{"formula": "low cristobalite (silica)", "case": "(001) surface, 8.8 Å thick", "measured": "bulk SiO2 (P42/mnm): optical gap = 8.75 eV (single crystal, 290 K, optical absorption threshold)", "xc": "LDA", "computed lowest direct bandgap [eV]": 3.681}